Calculated properties

## ordered Hg0.2Cd0.8Te (R3m, no. 160)
HSE06+D3 results
calculated VBM–CBM gap: 1.13 eV
experiment: Hg0.2Cd0.8Te (alloy, F-43m): band gap = 1.05 eV (300 K, optical transmission)

## rock-salt LuN
HSE06 results
calculated VBM–CBM gap: 0.85 eV
experiment: band gap = 1.6 eV (rock-salt)

## beta-NaFeO2-type GaLiSe2
HSE06 results
calculated VBM–CBM gap: 3.19 eV
experiment: band gap = 3.13 eV (295 K, optical transmittance)

## BaY2F8 (C2/m), start: r²SCAN
GW (G₀W₀@r2SCAN) results
calculated VBM–CBM gap: 11.54 eV

## ScSbS3 (Pnma)
HSE06 results
calculated VBM–CBM gap: 2.20 eV

## TiO2(B) (C2/m, no. 12)
HSE06 results
calculated VBM–CBM gap: 4.38 eV
experiment: band gap = 3.0 eV (TiO2 (B), n-type)

## TiRb2TeO6 (R3, no. 146)
G0W0 with spin-orbit coupling results
calculated VBM–CBM gap: 4.73 eV

## chalcopyrite BeSiAs2 (I-42d)
G0W0 with spin-orbit coupling results
calculated VBM–CBM gap: 1.82 eV

## Dy3AlS6 (dysprosium aluminum sulfide) (Cmc2_1, no. 36)
HSE06 results
remark: 4f levels left out
calculated VBM–CBM gap: 3.17 eV

## CuGaAl4Se8 (copper gallium aluminum selenide) (P-42m, no. 111)
HSE06 results
calculated VBM–CBM gap: 2.02 eV

## ZnBaSbF (P4/nmm, no. 129)
HSE06 results
remark: without spin-orbit coupling
calculated VBM–CBM gap: 0.13 eV

## CuZn2AlS4 (copper zinc aluminum sulfide) (I-42m, no. 121)
r2SCANh results
calculated VBM–CBM gap: 2.96 eV